Task: estimate the DFT (r2SCAN) result for Nb₂TiMg (space group P4/nmm) (remark: the magnetic order is undecided).
Answer: maximum on-site magnetic moment 0.60 μ_B, spontaneous magnetization 0.01 T, magnitude of the spin polarisation P at the Fermi energy 1 % and ferromagnetic stabilization energy relative to the lowest competing magnetic order -1 meV per magnetic atom

Task: estimate the DFT (r2SCAN) result for WZrNiN₄ (space group Pnma).
Answer: maximum on-site magnetic moment 1.48 μ_B, spontaneous magnetization 0.00 T and ferromagnetic stabilization energy relative to the lowest competing magnetic order -18 meV per magnetic atom

Q: What does r2SCAN+U give for CaFeVO5 (space group C2/c)?
A: The maximum on-site magnetic moment is 3.81 μ_B, the spontaneous magnetization is 0.00 T and the ferromagnetic stabilization energy relative to the lowest competing magnetic order is -157 meV per magnetic atom.

Q: What does DFT (r2SCAN) give for FeB2 (space group Pmmn)?
A: The maximum on-site magnetic moment is 0.46 μ_B, the spontaneous magnetization is 0.00 T, the magnitude of the spin polarisation P at the Fermi energy is 0.00 % and the ferromagnetic stabilization energy relative to the lowest competing magnetic order is -14 meV per magnetic atom.

Q: What does r2SCAN+U give for WSc₃O₆ (space group R3)?
A: The maximum on-site magnetic moment is 1.49 μ_B, the spontaneous magnetization is 0.00 T and the ferromagnetic stabilization energy relative to the lowest competing magnetic order is -87 meV per magnetic atom.

Q: What does DFT (r2SCAN) give for AlInFe₂Ag₄O₈ (space group C2/m)?
A: The maximum on-site magnetic moment is 3.89 μ_B, the spontaneous magnetization is 0.00 T and the ferromagnetic stabilization energy relative to the lowest competing magnetic order is -38 meV per magnetic atom.

Q: What does DFT (r2SCAN) give for Ti3RuGa2Ge3 (space group P21) (remark: the magnetic order is undecided)?
A: The maximum on-site magnetic moment is 0.50 μ_B, the spontaneous magnetization is 0.03 T, the magnitude of the spin polarisation P at the Fermi energy is 4 % and the ferromagnetic stabilization energy relative to the lowest competing magnetic order is 0.0 meV per magnetic atom.

Task: estimate the DFT (r2SCAN) result for CoB (space group I41/amd) (remark: the magnetic order is undecided).
Answer: maximum on-site magnetic moment 0.34 μ_B, spontaneous magnetization 0.23 T, magnitude of the spin polarisation P at the Fermi energy 26 % and ferromagnetic stabilization energy relative to the lowest competing magnetic order 1.8 meV per magnetic atom

Q: What does r2SCAN+U+rVV10 give for BiCoMn2O6 (space group P-3m1) (remark: the magnetic order is undecided)?
A: The maximum on-site magnetic moment is 3.16 μ_B, the spontaneous magnetization is 0.98 T, the magnitude of the spin polarisation P at the Fermi energy is 100 % and the ferromagnetic stabilization energy relative to the lowest competing magnetic order is 0.0 meV per magnetic atom.

Q: What does DFT (r2SCAN) give for Mg3RuO5 (space group Imma)?
A: The maximum on-site magnetic moment is 1.16 μ_B and the spontaneous magnetization is 0.00 T.

Q: What does r2SCAN+rVV10 give for TiNi₃Te₅ (space group P2₁/m) (remark: the magnetic order is undecided)?
A: The maximum on-site magnetic moment is 0.22 μ_B, the spontaneous magnetization is 0.02 T, the magnitude of the spin polarisation P at the Fermi energy is 24 % and the ferromagnetic stabilization energy relative to the lowest competing magnetic order is 1 meV per magnetic atom.

Task: estimate the DFT (r2SCAN) result for GaAgSiO₅ (space group P1).
Answer: maximum on-site magnetic moment 0.57 μ_B, spontaneous magnetization 0.02 T, magnitude of the spin polarisation P at the Fermi energy 4 % and ferromagnetic stabilization energy relative to the lowest competing magnetic order -13 meV per magnetic atom

When FeCsO2 (Pbca) is measured, the ordered moment is 3.9 μB (for Fe, neutron powder diffraction).
Task: estimate the r2SCAN+U result for FeCsO₂ (space group C2).
Answer: maximum on-site magnetic moment 3.74 μ_B, spontaneous magnetization 0.00 T and ferromagnetic stabilization energy relative to the lowest competing magnetic order -205.6 meV per magnetic atom

Task: estimate the DFT (r2SCAN) result for MnPt2B (space group R3m).
Answer: maximum on-site magnetic moment 4.12 μ_B, spontaneous magnetization 0.00 T, magnitude of the spin polarisation P at the Fermi energy 0.00 % and ferromagnetic stabilization energy relative to the lowest competing magnetic order -41 meV per magnetic atom

Q: What does DFT (r2SCAN) give for Ni₂₄Mn₃Ge₄Sb (space group Pm-3m)?
A: The maximum on-site magnetic moment is 3.63 μ_B, the spontaneous magnetization is 0.64 T, the magnitude of the spin polarisation P at the Fermi energy is 28 % and the ferromagnetic stabilization energy relative to the lowest competing magnetic order is 163.4 meV per magnetic atom.

Task: estimate the DFT (r2SCAN) result for ZnCoMn₂ (space group P4mm) (remark: the magnetic order is undecided).
Answer: maximum on-site magnetic moment 3.75 μ_B, spontaneous magnetization 0.23 T, magnitude of the spin polarisation P at the Fermi energy 25 % and ferromagnetic stabilization energy relative to the lowest competing magnetic order -185 meV per magnetic atom

Q: What does DFT (r2SCAN) give for NiMnY₂Si₂ (space group P2₁/m)?
A: The maximum on-site magnetic moment is 3.60 μ_B, the spontaneous magnetization is 0.00 T, the magnitude of the spin polarisation P at the Fermi energy is 0.00 % and the ferromagnetic stabilization energy relative to the lowest competing magnetic order is -128 meV per magnetic atom.

Task: estimate the r2SCAN+rVV10 result for GaAgSc (space group P6₃/mmc) (remark: the magnetic order is undecided).
Answer: maximum on-site magnetic moment 0.11 μ_B, spontaneous magnetization 0.03 T, magnitude of the spin polarisation P at the Fermi energy 30 % and ferromagnetic stabilization energy relative to the lowest competing magnetic order 0.9 meV per magnetic atom

Task: estimate the DFT (r2SCAN) result for Cr₃AlFe₅Ni₃O₁₅N (space group Cm).
Answer: maximum on-site magnetic moment 3.77 μ_B and ferromagnetic stabilization energy relative to the lowest competing magnetic order -232.4 meV per magnetic atom

Task: estimate the r2SCAN+U+rVV10 result for SnCo₂F₆ (space group C2/c).
Answer: maximum on-site magnetic moment 2.62 μ_B, spontaneous magnetization 0.00 T and ferromagnetic stabilization energy relative to the lowest competing magnetic order -11.2 meV per magnetic atom

Task: estimate the r2SCAN+rVV10 result for AgRuO₅P (space group C2/c).
Answer: maximum on-site magnetic moment 0.70 μ_B and ferromagnetic stabilization energy relative to the lowest competing magnetic order -106 meV per magnetic atom

Q: What does r2SCAN+U give for K2MnO4 (space group Pnma) (remark: the magnetic order is undecided)?
A: The maximum on-site magnetic moment is 0.81 μ_B, the spontaneous magnetization is 0.10 T and the ferromagnetic stabilization energy relative to the lowest competing magnetic order is 0.0 meV per magnetic atom.

Measurements on Co2B (I4/mcm) find a saturation moment per atom of 0.507 μB (printed per 3d atom). Measurements on Co2B (tetragonal CuAl2-type, I4/mcm) find an ordered moment of 0.8 μB (for Co).
Task: estimate the DFT (r2SCAN) result for Co₂B (dicobalt boride) (space group Fddd).
Answer: maximum on-site magnetic moment 1.47 μ_B, spontaneous magnetization 1.24 T, magnitude of the spin polarisation P at the Fermi energy 59 % and ferromagnetic stabilization energy relative to the lowest competing magnetic order 61 meV per magnetic atom

When Sc3In (P63/mmc) is measured, the ordered moment is 0.045 μB (for Sc, zero-field magnetization extrapolated to T = 0) and the net moment is 0.0338 μB/atom (extrapolated to 0 K, by magnetisation measurements).
Q: What does DFT (r2SCAN) give for hexagonal Sc3In (space group P63/mmc)?
A: The maximum on-site magnetic moment is 0.46 μ_B, the spontaneous magnetization is 0.24 T, the magnitude of the spin polarisation P at the Fermi energy is 80 % and the ferromagnetic stabilization energy relative to the lowest competing magnetic order is 12 meV per magnetic atom.

Task: estimate the r2SCAN+U+rVV10 result for CuCrF8 (space group Cmcm) (remark: the magnetic order is undecided).
Answer: maximum on-site magnetic moment 1.15 μ_B, spontaneous magnetization 0.09 T and ferromagnetic stabilization energy relative to the lowest competing magnetic order -70.7 meV per magnetic atom

Q: What does DFT (r2SCAN) give for PtCo₂Sc (space group Pmmn)?
A: The maximum on-site magnetic moment is 1.91 μ_B, the spontaneous magnetization is 0.65 T, the magnitude of the spin polarisation P at the Fermi energy is 44 % and the ferromagnetic stabilization energy relative to the lowest competing magnetic order is 15 meV per magnetic atom.

Task: estimate the DFT (r2SCAN) result for Nb₁₁MnO₁₂ (space group I4/mmm).
Answer: maximum on-site magnetic moment 3.54 μ_B, spontaneous magnetization 0.00 T, magnitude of the spin polarisation P at the Fermi energy 0.00 % and ferromagnetic stabilization energy relative to the lowest competing magnetic order -14 meV per magnetic atom

Task: estimate the r2SCAN+U result for MnBa₂F₇ (space group Immm).
Answer: maximum on-site magnetic moment 3.29 μ_B, spontaneous magnetization 0.00 T and ferromagnetic stabilization energy relative to the lowest competing magnetic order -33 meV per magnetic atom

Task: estimate the DFT (r2SCAN) result for FeMn₄Cr₅H₁₀ (space group P4/m).
Answer: maximum on-site magnetic moment 2.49 μ_B, spontaneous magnetization 0.00 T and magnitude of the spin polarisation P at the Fermi energy 0.00 %

Q: What does DFT (r2SCAN) give for Mn₃La₅N₈ (space group Pmmm)?
A: The maximum on-site magnetic moment is 2.94 μ_B, the spontaneous magnetization is 0.00 T, the magnitude of the spin polarisation P at the Fermi energy is 0.00 % and the ferromagnetic stabilization energy relative to the lowest competing magnetic order is -173 meV per magnetic atom.

Task: estimate the DFT (r2SCAN) result for In₂RhCo₃Ti₂ (space group P4₂/mcm).
Answer: maximum on-site magnetic moment 1.51 μ_B, spontaneous magnetization 0.08 T, magnitude of the spin polarisation P at the Fermi energy 21 % and ferromagnetic stabilization energy relative to the lowest competing magnetic order -45 meV per magnetic atom

Q: What does DFT (r2SCAN) give for OsCrO₄ (space group P2₁2₁2)?
A: The maximum on-site magnetic moment is 2.27 μ_B, the spontaneous magnetization is 0.00 T and the ferromagnetic stabilization energy relative to the lowest competing magnetic order is -103 meV per magnetic atom.